Calculated properties

Task: estimate the r²SCAN+rVV10 result for monoclinic Sb2As2Se5I2 in C2.
Answer: calculated energy band gap 1.07 eV

As measured, Sc2Se3 (Fddd) has a band gap of 2.13 eV.
Task: estimate the r2SCAN result for monoclinic scandium selenide (Sc2Se3) in C2/m.
Answer: calculated energy band gap 0.93 eV

When CaI2 (P-3m1) is measured, the band gap is 6.0 eV.
Q: What does DD-r²SCANH with spin-orbit coupling give for trigonal calcium iodide (CaI2) in P-3m1?
A: The calculated energy band gap is 5.42 eV.

Q: What does HSE06 give for trigonal Cs3As5O9 in P31m?
A: The calculated energy band gap is 4.43 eV.

Q: What does HSE06 give for KAlBr4 in I41/a?
A: The calculated energy band gap is 5.22 eV.

Q: What does r²SCAN+U give for monoclinic lithium nickel titanium oxide (Li4Ni3Ti2O9) in C2/m?
A: The calculated energy band gap is 2.65 eV.

In the lab, BiSI (Pnma) shows a band gap of 1.51 eV (powder, diffuse reflectance).
Q: What does G0W0 with spin-orbit coupling give for BiSI in Pmmn?
A: The calculated energy band gap is 1.66 eV.

Q: What does r2SCAN give for rhombohedral intermetallic Pr2MgAu5Hg2 in R-3m (remark: 4f levels left out)?
A: The calculated energy band gap is 0.00 eV.

Task: estimate the HSE06 result for monoclinic Ti3Ba4Si3O16 in Pc.
Answer: calculated energy band gap 5.53 eV

Q: What does HSE06 give for orthorhombic SiTeSe in I212121?
A: The calculated energy band gap is 1.97 eV.

In experiments on ZrB12 (Fm-3m), the band gap is 0 eV (a metal, no gap).
Q: What does PBEsol give for cubic zirconium boride (ZrB12) in Fm-3m?
A: The calculated energy band gap is 0.00 eV.

Task: estimate the HSE06 result for tetragonal cesium molybdenum rhenium oxide (Cs4MoRe2O12) in I-42d.
Answer: calculated energy band gap 4.98 eV